Computed values

Crystal & Space group & Theory & Bulk modulus K [GPa] & measured \\
\hline
orthorhombic VInO₄ & - & DFT-PBEsol & 82 & bulk modulus = 69 GPa (powder, synchrotron X-ray diffraction in a diamond-anvil cell) \\
YScNb3C4 & Cm & PET-OMAD-S (machine-learned potential) & 173 & - \\
Nb2Ru & P-3m1 & PET-OMat-S (machine-learned potential) & 211 & - \\
In2Sb2S3Te3 & R3m & rVV10 & 36 & - \\
Zr₄CSb₂As & P3̄m1, #164 & PET-OMAD-S (machine-learned potential) & 126 & - \\
Ni₂Pt₅Co₂Fe & P4/mmm, #123 & SevenNet-l3i5 (machine-learned potential) & 254 & - \\
AlAgSTe & Cc, #9 & DFT-HSE06 & 53 & - \\
W₂TaTi & F4̄3m, #216 & MACE-MPA-0 (machine-learned potential) & 228 & - \\